We ran DD-r2SCANH on tetragonal Ga1 K1 S4 Sn1 [I-4] and found that its calculated smallest direct gap is 4.253 eV. In the lab, Ga1 K1 S4 Sn1 (cubic, Pa-3) shows a band gap of 2.1 eV.
When hexagonal Co1 Pd3 [P6_3/mmc] ((0001)-plane biaxial strain: +0.75%) is calculated with LDA, the net moment is 0.78 μB/atom. When unstrained Co1 Pd3 (alloy, Fm-3m) is measured, the saturation moment per atom is 0.85 μB (magnetic induction).
When monoclinic Pd3 Se7 Ta1 Te1 [Pm] (ε_[001] = +2.4%, uniaxial) is calculated with HSE06+D3(BJ), the calculated band gap is 0.00 eV.
We ran PET-OMat-S (machine-learned potential) on cubic Mg6 Mn1 O8 [Fm-3m] (ε_[001] = +1%, uniaxial) and found that its energy relative to the unstrained cell is 0.622 meV/atom and its uniaxial stress, positive in tension is 1.937 GPa.
We ran SCAN+rVV10 on fcc Ar [Fm-3m] (-0.8% biaxial strain in the (111) plane) and found that its volume is 32.5 Å³/atom.
We ran r2SCAN on tetragonal Mg3BN3 (magnesium boron nitride) [P4/mmm] ((100)-plane biaxial strain: +1.5%) and found that its volume is 10.9 Å³/atom. Measurements on unstrained Mg3BN3 (P63/mmc) find a volume of 12.46 Å³/atom (diffraction).
We ran PET-OMat-S (machine-learned potential) on monoclinic Co1 Ni1 Si2 Zr2 [C2/m] and found that its lowest optical phonon at the zone centre (negative if imaginary) is 154.7 cm⁻¹.
When tetragonal Au1 Lu1 P2 [P4/nmm] is calculated with PBEsol, the volume is 17.4 Å³/atom.
When monoclinic Nb1 S2 Se2 Sn1 [C2/m] is calculated with PBEsol+DMFT, the largest lasting moment of a d shell in the paramagnet is 0.215 μB, the largest instantaneous moment of a d shell is 1.681 μB and the mass enhancement of the quasiparticles is 1.138.
When Fe3Pt2Pd5 [P4/mmm] is calculated with SevenNet-l3i5 (machine-learned potential), the lowest optical phonon at the zone centre (negative if imaginary) is -82.66 cm⁻¹.
We ran WC on Sc5Ge3 [P63/mcm] (remark: doubtful: the average over energy may be far from the value at the Fermi level itself, and can even change the other way) and found that its density of states within about 0.4 eV of the Fermi level is 0.688 states/eV per atom.
When monoclinic As6 La5 Y1 [C2/m] is calculated with SevenNet-0 (machine-learned potential), the volume is 28.7 Å³/atom.
We ran SevenNet-l3i5+D3(BJ) (machine-learned potential) on trigonal Ga2 Mg2 S2 Se3 [P-3m1] and found that its bulk modulus is 42 GPa.
We ran SG4 on Sc4CoCu2Ga [R-3m] (+2.4% biaxial strain in the (10-10) plane) and found that its density of states within about 0.2 eV of the Fermi level is 0.643 states/eV per atom.
We ran PBEsol on Mg2PbZnSe4 [Pm] and found that its onset of strong absorption (10 per μm) is 2.177 eV, its reflectance at 589 nm is 31.62 %, its refractive index at 589 nm is 3.526, its extinction coefficient at 589 nm is 0.377, its refractive index at 193 nm is 1.863 and its extinction coefficient at 193 nm is 1.941.
We ran LDA on hexagonal Ge1 Ti5 [P-62m] (remark: doubtful: it includes the strain energy of another functional's geometry) and found that its energy of formation is -0.25 eV/atom.
We ran HSE06 on rhombohedral PbTiO3 (lead titanium oxide) [R3c] and found that its calculated band gap is 3.28 eV.
We ran r2SCAN+rVV10 on monoclinic O4 Pt1 Si2 [P2_1/c] (ε = -3% along [100], all other strain components zero) and found that its calculated band gap is 1.07 eV.
We ran SCAN on orthorhombic As4 Hf1 Mo1 Nb2 [Pmm2] (remark: doubtful: the average over energy may be far from the value at the Fermi level itself, and can even change the other way) and found that its density of states within about 0.2 eV of the Fermi level is 0.256 states/eV per atom.
When tetragonal Bi1 Cu1 Fe1 [P4/nmm] is calculated with PBEsol, the energy of formation is 0.19 eV/atom.
We ran TASK on orthorhombic Ag3 Co5 [Pmm2] and found that its density of states within about 0.2 eV of the Fermi level is 0.712 states/eV per atom, its spin polarisation near the Fermi level is -68.32 % and its largest spin moment on one atom is 2.031 μB.
We ran PBEsol on tetragonal Cu1 Pt6 Sb1 [P4/mmm] (P4/mmm configuration, 67% heteroatomic pairs) (remark: doubtful) and found that its density of states within about 0.4 eV of the Fermi level is 0.745 states/eV per atom and its energy relative to the Fm-3m order is -10.61 meV/atom.
We ran PET-OMAD-S (machine-learned potential) on monoclinic Ge3 Hf2 Zr2 [C2/m] (remark: without LO-TO splitting) and found that its top optical phonon is 269 cm-1.
We ran HSE06 on CoPd4Ni2Cu [P4mm] and found that its density of states within about 0.2 eV of the Fermi level is 0.402 states/eV per atom, its spin polarisation near the Fermi level is -50.85 % and its largest spin moment on one atom is 2.428 μB.